Simulation summary

PET-MAD-S 1.6 (machine-learned potential) gives monoclinic Sn5GeSi4C2 in Cm ((001) biaxial strain, ε = +2%) a volume of 22.5 Å³ per atom.
PET-OMAD-S (machine-learned potential) predicts that tetragonal NbPtAl2 in P4/mmm has a volume of 15.3 Å³ per atom.
optPBE-vdW gives orthorhombic InAlBAs3 in Pmn2_1 a volume of 22.0 Å³ per atom.
r2SCAN+SOC gives Ag2MgHgF6 in R-3 a volume of 13.6 Å³ per atom.
PET-MAD-S 1.6 (machine-learned potential) predicts that orthorhombic Be4ZrTi in Immm ((001) biaxial strain, ε = +0.5%) has a volume of 12.7 Å³ per atom.
r²SCAN predicts that orthorhombic LaRhIn2 in Cmcm has a volume of 23.2 Å³ per atom. Measurements on it find a volume of 22.85 Å³/atom (diffraction).
PBEsol gives rhombohedral In5As4Sb in R3m (at 1 gigapascals) a volume of 28.9 Å³ per atom.
PBEsol gives TiAg2 in P4/nmm a volume of 16.6 Å³ per atom.
PBEsol gives tetragonal MgZr3 in I4/mmm ((001) biaxial strain, ε = -1.5%) a volume of 21.2 Å³ per atom.
vdW-DF3-opt1 predicts that CoPO4 in C2/m has a volume of 9.5 Å³ per atom.
HSE06 gives cubic V4Co4SiGe3 in P-43m (at 4 gigapascals) a volume of 13.0 Å³ per atom.
SevenNet-l3i5 (machine-learned potential) predicts that tetragonal FeGaGe in P4/nmm has a volume of 14.9 Å³ per atom.
r2SCAN-L gives cubic Rh2CuSi in Fm-3m a volume of 12.7 Å³ per atom.
WC gives tetragonal CrRh4 in I4/m a volume of 13.4 Å³ per atom.
PET-MAD-S 1.6+D3(BJ) (machine-learned potential) gives cubic CsRbKP in F-43m a volume of 34.3 Å³ per atom.
PET-MAD-S 1.6 (machine-learned potential) gives tetragonal Cs4Li4PoTe3 in I4mm a volume of 35.7 Å³ per atom.
LDA predicts that TaAu in Pmmn has a volume of 16.9 Å³ per atom.
PBEsol predicts that chalcopyrite cadmium germanium arsenide in I-42d has a volume of 25.0 Å³ per atom.
GFN1-xTB (tight binding) gives PtS in P42/mmc (-1.5% uniaxial strain along [100]) a volume of 18.5 Å³ per atom. When unstrained PtS (P42/mmc) is measured, the volume is 18.36 Å³/atom (diffraction).
r²SCAN gives SrZn2Al2 in Fmmm a volume of 20.4 Å³ per atom.
PET-OMAD-S (machine-learned potential) gives LiHfRhSn in F-43m a volume of 16.2 Å³ per atom.
HSE12s gives monoclinic Cd3SbClI2 in Pm a volume of 39.4 Å³ per atom.
PBEsol gives D022 tantalum trialuminide a volume of 15.6 Å³ per atom. In experiments on it, the volume is 15.75 Å³/atom (293 K, diffraction).
HSE06 predicts that tetragonal SrCoSi6 in P4/mmm has a volume of 16.1 Å³ per atom.